Computed values

At the PBEsol level, ScGaN2 in R-3m (-0.5% biaxial strain in the (0001) plane) shows a strain energy Es of 0.832 meV atom⁻¹ and an average in-plane stress (tensile positive) of -2.636 GPa.

According to PET-MAD-S 1.6 (machine-learned potential), Cs6ZnSnS6 in Cm has an incompressibility of 17 GPa.

At the PBEsol level, hcp V shows an average volume per atom of 13.4 Å³/atom. Experimentally, V (Im-3m) has a volume of 13.86 Å³/atom (diffraction).

At the r2SCAN level, RuPd2Ir3Si3 in Amm2 shows an E_form of -0.48 eV/atom.

At the PBE level, HfNbC2 in P4/mmm shows an average volume per atom of 11.9 Å³/atom.

At the PBE level, a two-dimensional crystal of ZrSeTe shows a density of states N(E) averaged over approximately EF ± 0.2 eV of 0.221 states/eV per atom.

According to PBE, MgCo7O8 in P3m1 (-0.75% uniaxial deformation along [0001]) (remark: not the ground state) has a maximum local spin moment of 2.554 μ_B, a strain energy Es of 0.322 meV atom⁻¹ and a uniaxial stress σ (positive in tension) of -1.083 GPa.

At the PET-OMAD-S (machine-learned potential) level, AgInO in P4/mmm (pressure: 2.5 GPa) (remark: doubtful: it relaxed to a cell whose proportions differ from the given one's by over 8%) shows an average volume per atom of 16.1 Å³/atom.

At the PBE+D3(BJ) level, WMoSe4 in P-6m2 (+1.5% biaxial strain in the (0001) plane) shows an average volume per atom of 20.3 Å³/atom.

According to PET-OMat-S (machine-learned potential), NbSiC2 in P3m1 (remark: without LO-TO splitting) has a highest optical phonon frequency at Γ of 772 cm-1.

According to PBEsol, Mo3Pt in Pm-3m has a D_calc of 13.26 g/cc, an average nearest-neighbor distance of 2.775 Å, a cell length a of 3.925 Å and an average Pt-site bond length (12 nearest neighbors) of 2.775 Å.

At the PBE level, PdCrO2 in C2/m (remark: doubtful: the average over energy may be far from the value at the Fermi level itself, and can even change the other way) shows a density of states N(E) averaged over approximately EF ± 0.4 eV of 0.324 states/eV per atom.

At the r2SCAN level, ordered CdS0.5Te0.5 in P3m1 shows a D_calc of 5.288 g/cc, an average nearest-neighbor distance of 2.647 Å, a cell length a of 4.406 Å, a c-axis length of 14.37 Å and an average Cd-site bond length (4 nearest neighbors) of 2.703 Å.

According to PBE, ordered Mg0.5Zn0.5Se in R-3m (-2% uniaxial deformation along [0001]) has an average volume per atom of 19.9 Å³/atom.

At the PBEsol level, Ba2TiSnO6 in P4/mmm ((110) plane strained biaxially by +2%) (remark: doubtful) shows a hole effective mass mh* harmonically averaged over directions of 1.142 m0.

At the PBE level, Eu3FeO in Pm-3m ((110) plane strained biaxially by -1%) shows a maximum local spin moment of 6.542 μ_B, a strain energy Es of -7.548 meV atom⁻¹ and an average in-plane stress (tensile positive) of -1.190 GPa.

At the PBEsol level, a sheet of WMoS4 (+2% uniaxial strain along a shortest lattice vector) shows an ionisation energy of 5.86 eV.

At the HSE06@PBE level, Pb3HfSn2O9 in P4/mmm (pressure: 2.5 GPa) shows a calculated smallest direct gap of 3.919 eV.

At the r2SCAN level, LiV4Cr3O12 in P1 shows a magnetic moment of 0.75 μ_B/atom.

At the SevenNet-l3i5 (machine-learned potential) level, ordered Hg0.5Cd0.5BaO2 in P4/mmm shows a C44 of 3.61 GPa and a νH of 0.364.

At the PBE+U level, LaCoF6 in P42/mcm shows a maximum local spin moment of 3.280 μ_B.

According to optB88-vdW, ReSSe in R3m has an E_form of -0.27 eV/atom.

At the LDA level, double perovskite Ba2ZnOsO6 (pressure: 3 GPa) shows a density of states N(E) averaged over approximately EF ± 0.2 eV of 0.636 states/eV per atom, a spin polarization near EF of 38.21 % and a maximum local spin moment of 0.771 μ_B.

At the MACE-MPA-0 (machine-learned potential) level, ScGe2NbO6 in Amm2 shows an E_form of -2.32 eV/atom.

At the r2SCAN level, zinc-blende NbN in F-43m shows a density of states N(E) averaged over approximately EF ± 0.2 eV of 0.679 states/eV per atom, a mean carrier speed at the Fermi energy of 3.816 10⁵ m/s and an E − E_rocksalt of 241.6 meV atom⁻¹.

At the HSE06@PBE level, ordered AlAs0.5P0.5 in R3m shows a calculated smallest direct gap of 2.997 eV.

At the LDA level, Sc3AlN4 in Cmmm (-1% uniaxial strain along [001]) (remark: without LO-TO splitting) shows a highest optical phonon frequency at Γ of 713 cm-1.

According to rSCAN, HfWCN in P3m1 (remark: doubtful: it includes the strain energy of another functional's geometry) has an E_form of -0.74 eV/atom.

According to PBEsol, Ag3Cu5O4 in Cm has a calculated smallest direct gap of 0.331 eV.

At the r2SCAN level, Li5AuCl6 in C2/m (remark: doubtful: it includes the strain energy of another functional's geometry) shows an E_form of -1.69 eV/atom.

According to PBEsol, chalcopyrite MgSiN2 has a D_calc of 3.142 g/cc, an average nearest-neighbor distance of 1.840 Å, a cell length a of 4.611 Å, a c-axis length of 7.995 Å and a shortest interatomic distance involving Mg of 2.097 Å. Experiment gives MgSiN2 (Pna21) a density of 3140 kg/m³ (ceramic, 300 K).

According to PBEsol, Sc3NiSi3 in C2/m has a min. Ni–1NN distance of 2.281 Å and a largest Ni–ligand distance in the first coordination shell of 2.388 Å.